When Al$_{6}$PSb$_{5}$ (space group Pmm2) is calculated with PET-OMat-S (machine-learned potential), the volume is 28.4 Å3/atom.
We ran PBEsol on Ti$_{3}$VC$_{2}$Sb$_{2}$ (space group P3m1) and found that its volume is 14.2 Å3/atom.
We ran r2SCAN0 on Zn3In2O6 (space group R3m) (+3% biaxial strain in the (0001) plane) and found that its volume is 12.9 Å3/atom.
We ran TM on the strontium tin nitride SrSnN (space group P4/nmm) and found that its volume is 20.7 Å3/atom.
When intermetallic TaAg$_{2}$Cu$_{3}$ (space group P4mm) (at 4 GPa) is calculated with PET-MAD-S 1.6 (machine-learned potential), the volume is 14.0 Å3/atom.
When the zinc zirconium oxide Zn$_{6}$ZrO$_{8}$ (space group Fm-3m) is calculated with SevenNet-l3i5 (machine-learned potential), the volume is 11.3 Å3/atom.
We ran r2SCAN+rVV10 on the calcium gallium indium sulfide CaGaInS$_{4}$ (space group P4/nbm) and found that its volume is 22.8 Å3/atom.
When CaH$_{4}$O$_{2}$Br$_{2}$ (space group C2/m) is calculated with PBEsol, the volume is 18.6 Å3/atom.
We ran PET-OMAD-S (machine-learned potential) on In$_{4}$P$_{2}$AsSb (space group P-4m2) and found that its volume is 28.2 Å3/atom.
When TaNbO$_{2}$I$_{6}$ (space group Cm) is calculated with r2SCAN+D3(BJ), the volume is 31.4 Å3/atom.
When GaGePb (space group R-3m) is calculated with MACE-MPA-0 (machine-learned potential), the volume is 29.0 Å3/atom.
We ran r2SCAN+rVV10 on Cu2Sb-type manganese aluminum germanide (space group P4/nmm) (-1% (110) biaxial strain) and found that its volume is 14.5 Å3/atom. Experiment gives unstrained MnAlGe (P4/nmm) a volume of 15.15 Å³/atom (diffraction).
When ordered Ga$_{0.5}$Al$_{0.5}$S (space group P-6m2) is calculated with PET-OMAD-S+D3(BJ) (machine-learned potential), the volume is 20.3 Å3/atom.
When cubic perovskite strontium ferrate(IV) (under uniaxial strain of +3% in the [001] direction) is calculated with r2SCAN+rVV10, the volume is 11.3 Å3/atom.
We ran PET-OMat-S (machine-learned potential) on Ga$_{2}$AlPSb$_{2}$ (space group P3m1) (under uniaxial strain of -1.5% in the [1-100] direction) and found that its volume is 26.8 Å3/atom.
We ran r2SCAN on AgMnInS3 (space group P1) (-1% biaxial strain in the (001) plane) and found that its volume is 23.3 Å3/atom.